{"compound": "KCrH3", "space_group": "Pm-3m", "method": "PET-OMat-S (machine-learned potential)", "min. optical phonon freq. at Γ (imag. as negative) [cm-1]": 181.4}
{"compound": "Ba2LaCo3O7", "space_group": "Pmmm", "method": "PET-OMat-S (machine-learned potential)", "min. optical phonon freq. at Γ (imag. as negative) [cm-1]": 62.84}
{"compound": "Dy2Ni2P3", "space_group": "Cmcm", "method": "GGA-PBE", "average volume per atom [Å^3/atom]": 16}
{"compound": "GeSe", "system": "two-dimensional crystal, +1.5% biaxial strain in its plane", "method": "PET-OMat-S (machine-learned potential)", "min. optical phonon freq. at Γ (imag. as negative) [cm-1]": 68.98}
{"compound": "La3Mn3Al2C2", "space_group": "P-4m2", "system": "at 12 GPa", "method": "r²SCAN", "mean density of states in a window of roughly ±0.2 eV centred on EF [states/eV per atom]": 0.445, "degree of spin polarisation around EF [%]": 5.65, "maximum spin magnetic moment on a single atom [μB]": 3.563}
{"compound": "YSc2InN4", "space_group": "Pmm2", "system": "+2.4% biaxial strain in the (001) plane", "method": "HSEsol", "calculated energy band gap [eV]": 1.7}
{"compound": "cubic HfO2", "method": "MS2", "calculated minimum direct band gap [eV]": 4.002, "lab value": "HfO2 (monoclinic, P21/c): smallest direct gap 5.61 eV (powder, 300 K, diffuse reflectance)"}
{"compound": "Pb3ZrHf2O9", "space_group": "Pmm2", "method": "GGA-PBEsol", "average volume per atom [Å^3/atom]": 14}
{"compound": "AlB5As6", "space_group": "Amm2", "method": "rev-vdW-DF2", "heat of formation [eV per atom]": 0.5}
{"compound": "GaY3N4", "space_group": "P-43m", "method": "PW91", "calculated minimum direct band gap [eV]": 0.424}
{"compound": "TaNbW2Se8", "space_group": "P-6m2", "system": "-1% uniaxial strain along [11-20]", "method": "GFN1-xTB (tight binding)", "average volume per atom [Å^3/atom]": 18}
{"compound": "Cr2Tl", "space_group": "I4/mmm", "method": "optB88-vdW", "remark": "doubtful: it includes the strain energy of another functional's geometry", "heat of formation [eV per atom]": 0.6}
{"compound": "NbZrTi2O8", "space_group": "P-4m2", "method": "MACE-MPA-0 (machine-learned potential)", "average volume per atom [Å^3/atom]": 11}
{"compound": "RuO2", "space_group": "P42/mnm", "method": "GFN1-xTB (tight binding)", "average volume per atom [Å^3/atom]": 11, "lab value": "volume 10.45 Å³/atom (diffraction)"}
{"compound": "Ba2ZrTiO6", "space_group": "P4/mmm", "system": "+4.5% uniaxial strain along [001], other dimensions held", "method": "DFT-LDA", "remark": "doubtful", "average electron effective mass [m_0]": 0.68}
{"compound": "Mg3ZnO4", "space_group": "Cmmm", "method": "revPBE+D3", "remark": "doubtful: it includes the strain energy of another functional's geometry", "total-energy difference E − E_C2/m [meV atom⁻¹]": 0.90}